At the PBEsol+SOC level, tetragonal Sc-Ti-Co-In compound ScTiCoIn [P4mm, tetragonal] shows a calculated bandgap energy of 0.00 eV. According to DFT (r2SCAN), trigonal strontium titanium vanadium oxide SrTiV$_{2}$O$_{8}$ [P$\bar{3}$m1, trigonal] (+2.4% biaxial strain in the (11-20) plane) has a calculated bandgap energy of 2.59 eV. At the DD-r²SCANH level, orthorhombic Ti$_{2}$SiGeO$_{8}$ [Pmma, orthorhombic] (on the lattice of Sn2SiGeO8) shows a calculated min. direct gap of 2.918 eV. At the DFT (r2SCAN) level, C40 titanium disilicide (+0.5% uniaxial strain along [1-100]) shows an a-axis length of 4.722 Å, a lattice parameter c of 6.559 Å, a mass density of 4.104 g/cm^3, a mean nearest-neighbour (NN) spacing of 2.564 Å, a smallest first-neighbour distance of titanium of 2.585 Å and a distance from titanium to the furthest atom in its first coordination sphere of 2.773 Å. In experiments on TiSi2 (P6422), a = 4.69, c = 6.49 Å (film, Bragg-Brentano X-ray diffraction). In experiments on unstrained TiSi2 (Fddd), the density is 4.043 g/cm³. At the DFT (PBEsol) level, MoBaPO6 [P312] shows a highest spin moment of any atom of 0.482 Bohr magnetons. At the SevenNet-0 (machine-learned potential) level, cubic K$_{2}$MnFeC$_{6}$N$_{6}$ [Fm$\bar{3}$m, cubic] shows a mean atomic volume of 15.7 Å³ per atom. At the PET-MAD-S 1.6 (machine-learned potential) level, CsCuSe [P63/mmc] shows a mean atomic volume of 28.6 Å³ per atom. At the SevenNet-0 (machine-learned potential) level, CaSe2 [Pna21] shows a mean atomic volume of 26.4 Å³ per atom. According to PET-MAD-S 1.6 (machine-learned potential), tetragonal lithium magnesium tin sulfide Li$_{2}$MgSnS$_{4}$ [I$\bar{4}$, tetragonal] has a mean atomic volume of 22.3 Å³ per atom. According to hybrid DFT (HSE06), triclinic SrAg$_{2}$GeS$_{2}$Se$_{2}$ [P1, triclinic] has a calculated bandgap energy of 1.16 eV. At the DFT (r2SCAN) level, hexagonal Lu-Au compound LuAu$_{2}$ [P6/mmm, hexagonal] (+3.6% uniaxial strain along [0001]) shows a mean atomic volume of 21.0 Å³ per atom. According to DFT (PBEsol), tetragonal Sc-Pt-Ag compound ScPt$_{6}$Ag [P4/mmm, tetragonal] has a single-crystal elastic constant C33 of 322.8 GPa, a single-crystal elastic constant C44 of 107.1 GPa, a Hill-averaged Poisson ratio of 0.330, a polycrystalline longitudinal sound velocity of 4.428 km/s, an aggregate shear-wave velocity V$_{S}$ of 2.231 km/s and a θ$_{D}$ from the mean sound velocity of 299.4 K.